Computed values

1. GaYN2 (space group P3m1): GW (G0W0@PBE) theoretical lowest direct bandgap 1.701 eV
2. In$_{4}$Cl$_{3}$Br (space group P4/mmm), external pressure of 4.5 GPa: TASK theoretical lowest direct bandgap 1.366 eV
3. Pb$_{2}$TiSnO$_{6}$ (space group P4/mmm), at the lattice parameters of Ba$_{2}$TiSnO$_{6}$: LDA theoretical lowest direct bandgap 1.925 eV
4. Pb$_{2}$ZrTiO$_{6}$ (space group P4mm): B3LYP theoretical lowest direct bandgap 4.598 eV
5. Sc4InN5 (space group C2/m): WC theoretical lowest direct bandgap 1.318 eV
6. Zn$_{2}$In$_{2}$O$_{5}$ (space group P6$_{3}$/mmc), +2% (0001) biaxial strain: PBEsol+D3 theoretical lowest direct bandgap 0.834 eV
7. WMo3S8 (space group Imm2), -1.2% biaxial strain in the (010) plane: GFN1-xTB (tight binding) (remark: doubtful: it relaxed to a cell whose proportions differ from the given one's by over 8%) theoretical lowest direct bandgap 1.398 eV
8. HfSSe (space group P3m1), +1.5% axial strain in the [1$\bar{1}$00] direction: LDA theoretical lowest direct bandgap 1.286 eV
9. HfSiC$_{2}$ (space group R3m): GW (G0W0@PBE) theoretical lowest direct bandgap 1.685 eV
10. CuInSn2P4 (space group I-4), +2.4% uniaxial strain along [001]: HSE06+D3(BJ) theoretical lowest direct bandgap 0.935 eV
11. InGaSe$_{2}$ (space group R3m), +1% (0001) biaxial strain: PBE+D3(BJ) theoretical lowest direct bandgap 0.179 eV
12. hexagonal BN, (0001) in-plane biaxial strain of +3%, no out-of-plane cell relaxation: WC theoretical lowest direct bandgap 3.209 eV; vs experiment: BN (hexagonal (layered), P63/mmc): smallest direct gap 6.42 eV (film, 300 K, photocurrent excitation spectroscopy)